Computed values

We ran r2SCAN on BaLuIn2 in P4/mmm, #123 and found that its volume is 30.8 Å³ per atom. When In3Ga2P4Sb in R3m, #160 (-0.8% isotropic strain within the (0001) plane) is calculated with GFN1-xTB (tight binding), the volume is 25.6 Å³ per atom. When dolomite-type BaB2SnO6 (-1.5% isotropic strain within the (0001) plane) is calculated with PBEsol, the volume is 12.7 Å³ per atom. We ran r2SCAN on ScNi4Al in Cmmm, #65 and found that its volume is 13.0 Å³ per atom. We ran AM05 on Ba2ScO3Cl in P4/nmm, #129 and found that its volume is 18.5 Å³ per atom. We ran SCAN+rVV10 on Ag2GeSn in P4/mmm and found that its volume is 19.3 Å³ per atom. We ran PBE0 on ScZn3GaO6 in R3m, #160 and found that its volume is 11.5 Å³ per atom. We ran PBEsol0 on Mg2CdZn2Te5 in R3m, #160 and found that its volume is 31.1 Å³ per atom. When Sc3In3Ga2N8 in P2/m, #10 is calculated with r2SCAN+D3(BJ), the volume is 11.3 Å³ per atom. When Ta2Se in P4/nmm, #129 (+3% isotropic strain within the (001) plane) is calculated with r2SCAN+D3(BJ), the volume is 19.5 Å³ per atom. In experiments on unstrained Ta2Se (P4/nmm), the volume is 18.67 Å³/atom (diffraction). When Al4Se3SCl4 in P1, #1 is calculated with HSE06+D3, the volume is 27.1 Å³ per atom. We ran TPSS on Ta4Ru3 in P6/mmm, #191 and found that its volume is 16.3 Å³ per atom. We ran PBEsol on Nb4Ir in I4/m, #87 and found that its volume is 16.7 Å³ per atom. We ran r2SCAN on Zr6GaSi in P-6m2, #187 and found that its volume is 20.3 Å³ per atom. We ran PBEsol on Cd6S2TeSe3 in Cm, #8 and found that its volume is 27.9 Å³ per atom. We ran r2SCAN+D3(BJ) on Ca2PbBr6 in C2/m, #12 (-1.2% isotropic strain within the (001) plane) and found that its volume is 33.1 Å³ per atom. When HfInSeS in R3m, #160 is calculated with PBEsol, the volume is 22.8 Å³ per atom. We ran PET-MAD-S 1.6 (machine-learned potential) on LuTeF in R-3m, #166 and found that its volume is 23.0 Å³ per atom. We ran PBEsol on otavite (CdCO3) in R-3c, #167 (under 1.5 GPa pressure) and found that its volume is 11.3 Å³ per atom. Measurements on CdCO3 (R-3c) at ambient pressure find a volume of 11.39 Å³/atom (diffraction). When Cs2PbBr4 in C2/m, #12 is calculated with r2SCAN, the volume is 40.4 Å³ per atom. When Zn6S3Se2Te in P3m1 (+1.5% biaxial strain in the (0001) plane) is calculated with LDA, the volume is 21.5 Å³ per atom. When 1T-HfS2 in P-3m1, #164 is calculated with rev-vdW-DF2 (remark: doubtful: two programs disagree under rev-vdW-DF2), the volume is 22.3 Å³ per atom. When TaZn2 in I4/mmm, #139 is calculated with PET-OMAD-S (machine-learned potential), the volume is 14.8 Å³ per atom. We ran LDA on CsKZnSiTe4 in I222, #23 and found that its volume is 32.0 Å³ per atom. When zinc-blende SiGe (+1% uniaxial strain parallel to [110]) is calculated with MACE-MPA-0 (machine-learned potential), the volume is 21.8 Å³ per atom. When CrB-type TaB (-0.8% isotropic strain within the (001) plane) is calculated with HSE06, the volume is 11.1 Å³ per atom. In the lab, unstrained TaB (Cmcm) shows a volume of 11.21 Å³/atom (diffraction). When NbSe2H in R3m, #160 is calculated with r2SCAN+D3(BJ), the volume is 16.8 Å³ per atom. We ran r2SCAN on AlGa3Sb2Bi2 in Fmm2, #42 and found that its volume is 30.5 Å³ per atom. We ran r2SCAN on Cu2CdSnTe4 in I-42m, #121 (+0.8% uniaxial strain parallel to [001]) and found that its volume is 30.3 Å³ per atom. When Ga2Al4P3Bi3 in P-4m2, #115 is calculated with SOGGA, the volume is 25.2 Å³ per atom. We ran PBEsol on Sr3CaS4 in Cmmm, #65 and found that its volume is 25.5 Å³ per atom. We ran LDA on ICl in Cm and found that its volume is 33.5 Å³ per atom. Experiment gives ICl (P21/c) a volume of 35.72 Å³/atom (diffraction).